Within r²SCANh, Ac2SiI2 in P-3m1 is found to have a calculated bandgap of 0.9 eV.

CrFe2Ni9 in P4/mmm was studied in PBEsol+SOC, where its calculated bandgap equals 0.0 eV.

Within HSE06+D3, CdSn3O4 in I4mm (at 4 GPa) is found to have a calculated bandgap of 0.7 eV.

HfZrS4 in P-3m1 was studied in GW (G₀W₀@PBEsol), where its calculated bandgap equals 1.7 eV.

V$_{7}$Cr in I4/mmm was studied in r²SCAN+rVV10, where its calculated bandgap equals 0.0 eV.

Pb$_{2}$HgS$_{2}$Te in I$\bar{4}$m2 was studied in PBEsol, where its calculated bandgap equals 0.4 eV.

PbCdSnSe$_{3}$ in P3m1 was studied in MS1, where its calculated bandgap equals 0.3 eV.

tungsten(IV) sulfide in P$\bar{6}$m2 (1 GPa) was studied in LAK, where its calculated bandgap equals 1.3 eV. When WS2 (P-6m2) is measured, the optical gap is 1.97 eV (film, 1 layer, optical absorption edge).

Within HISS, TaNb$_{2}$WCo$_{8}$ in P3m1 is found to have a calculated bandgap of 0.0 eV.

Within HSE12, Re$_{3}$Ir in Pm$\bar{3}$m is found to have a calculated bandgap of 0.0 eV.

Within PBEsol, YRu$_{3}$B$_{2}$ in P6/mmm is found to have a calculated bandgap of 0.0 eV. In experiments on it, the band gap is 0 eV (a metal, no gap).

Within BEEF-vdW, Li$_{4}$Nb$_{4}$SO$_{7}$ in Cm (+2.25% equibiaxial strain in (001)) is found to have a calculated bandgap of 1.3 eV.

Within HSE06, TlSrF$_{3}$ in Pm$\bar{3}$m (constrained to the TlYbF$_{3}$ lattice) (remark: doubtful: two programs disagree under PBEsol) is found to have a calculated bandgap of 5.7 eV.

Within WC, ZrIrSi in P$\bar{6}$2m is found to have a calculated bandgap of 0.0 eV. Experiment gives ZrIrSi (Pnma) a band gap of 0 eV (a metal, no gap).

C4H6O2 in Fdd2 was studied in LDA, where its calculated bandgap equals 4.6 eV.

KMgBiI6 in P312 (+1.5% biaxial strain in the (0001) plane, other dimensions held) was studied in r²SCANh, where its calculated bandgap equals 3.7 eV.

Within HSE06, Co$_{3}$NiGe$_{4}$ in C2/m is found to have a calculated bandgap of 0.0 eV.

Within HISS, CuAuNiSn2 in P3m1 is found to have a calculated bandgap of 0.0 eV.

BaIn$_{4}$Bi$_{2}$ in C2/m was studied in HSE06, where its calculated bandgap equals 0.0 eV.

YAgAl in P$\bar{6}$2m was studied in BLYP, where its calculated bandgap equals 0.0 eV.

Al4TeSe5 in C2 was studied in PBEsol, where its calculated bandgap equals 0.8 eV.

Within HSE06, Cd$_{3}$Y$_{4}$Fe$_{2}$ in P2/m (treated as non-magnetic) is found to have a calculated bandgap of 0.0 eV.

Within HSE06, IrCoPbO$_{6}$ in P312 is found to have a calculated bandgap of 0.0 eV.

Ga$_{2}$AlPSe$_{3}$ in Cm was studied in M06-2X, where its calculated bandgap equals 4.2 eV.